First-principles data

* RhMg₄LiF₁₂ (#18): r2SCAN meta-GGA net magnetic moment μ 0.00 μB per atom
* WMnYO₆ (#33): r2SCAN meta-GGA theoretical VBM–CBM gap 0.74 eV
* AgGaTe2 (P-4m2): r²SCAN+rVV10 theoretical VBM–CBM gap 0.09 eV; vs expt.: AgGaTe2 (I-42d): band gap 1.32 eV
* GaZrSc₂ (#123): r2SCAN meta-GGA (remark: the magnetic order is undecided) net magnetic moment μ 0.53 μB per atom
* Sc₄Au₃AgO₈ (#10): r2SCAN meta-GGA formation energy -2.46 eV per atom
* Pt₄B (#129): r2SCAN meta-GGA atomic volume 13.9 Å³/atom
* Nb₁₅FeLaSr₇O₄₈ (#1): r2SCAN meta-GGA elastic shear modulus 66 GPa, Young's modulus of elasticity 168 GPa
* Ca7BiGa16Se16S16 (P2): r²SCANh formation energy -1.17 eV per atom
* In₄Bi₃Te₇ (#166): r²SCAN+rVV10 net magnetic moment μ 0.00 μB per atom
* CdMg₂S₃ (#36): r²SCAN+rVV10 net magnetic moment μ 0.00 μB per atom
* CuBe3Zn2 (R-3m): r2SCAN meta-GGA incompressibility 129 GPa
* W₂Ti₂N₅ (#164): r2SCAN meta-GGA calculated density 9.42 g cm⁻³, E_hull (compound itself excluded from the hull) 245 meV per atom, cohesive energy 6.40 eV per atom, total DOS at the Fermi energy 0.35 per eV per atom
* ScZrCo2Si2 (P21/m): r2SCAN meta-GGA maximum local magnetic moment 0.98 μ_B, μ_0M_s 0.00 T, modulus of the electron spin polarization P(EF) 2 %
* CuRhNi₂ (#123), Hᵢ center: r2SCAN meta-GGA binding energy for single-H insertion -0.12 eV, relaxation volume of one H interstitial 2.4 Å3, net spin moment change of the simulation cell after inserting one hydrogen atom -0.45 μ_B, total moment difference M_tot(host) − M_tot(host + one H atom) 0.45 μ_B
* Pt₃Zn₂O₈ (#212): r2SCAN meta-GGA calculated density 9.19 g cm⁻³, E_hull (compound itself excluded from the hull) 80 meV per atom, cohesive energy 4.16 eV per atom
* Zn2NCl (Pna21): r²SCAN+rVV10 net magnetic moment μ 0.00 μB per atom
* PtPdFe₂(111) surface (#123): r2SCAN meta-GGA surface energy per unit area 1.82 J/m²
* LaBaTe₂(10-17) surface (#166): r²SCAN+rVV10 surface energy per unit area 0.66 J/m²
* CuZr16Br31 (R3m): r²SCAN+rVV10 calculated density 5.61 g cm⁻³, cohesive energy 4.47 eV per atom
* Be₄Au₃Cu(11-20) surface (#146): r2SCAN meta-GGA surface energy per unit area 1.35 J/m²
* SnMgAg₂Se₄ (#121): HSE06 with spin-orbit coupling theoretical VBM–CBM gap 0.94 eV
* ScHfSn (P4/nmm): r2SCAN meta-GGA average energy of a set of vacancies 2.42 eV
* IrRbO₃ (#194): r2SCAN meta-GGA net magnetic moment μ 0.01 μB per atom
* Ba5Ti4O11(O2)2 (C2/m): r²SCAN+rVV10 atomic volume 13.4 Å³/atom
* Be₁₀MgC₄N₂ (#115): r2SCAN meta-GGA net magnetic moment μ 0.00 μB per atom
* Sn₄Zn₃CdN₈ (#81): r2SCAN meta-GGA net magnetic moment μ 0.00 μB per atom
* Cu₃YO₆(001) surface (#12): r2SCAN meta-GGA r²SCAN adsorption energy of H₂O -0.78 eV
* Ta₂TiN₃ (#194): r2SCAN meta-GGA calculated density 12.12 g cm⁻³, E_hull (compound itself excluded from the hull) 54 meV per atom, cohesive energy 7.33 eV per atom, total DOS at the Fermi energy 0.27 per eV per atom
* scheelite-type WPbO₄ (#88): r2SCAN meta-GGA calculated density 8.36 g cm⁻³, E_hull (compound itself excluded from the hull) -66 meV per atom, cohesive energy 5.78 eV per atom; vs expt.: density 8.411 g/cm³ (stolzite, 298 K)
* Sn₂Co₆N (#225): r2SCAN meta-GGA maximum local magnetic moment 0.85 μ_B, μ_0M_s 0.52 T, modulus of the electron spin polarization P(EF) 9 %, energy gain of the FM state over the most stable alternative spin configuration 6 meV per magnetic atom
* Sr(NO3)2 (Pa-3): HSE06 hybrid DFT theoretical Eg (direct) 5.87 eV
* V₅B₁₂(01-18) surface (#166): r2SCAN meta-GGA surface energy per unit area 3.25 J/m²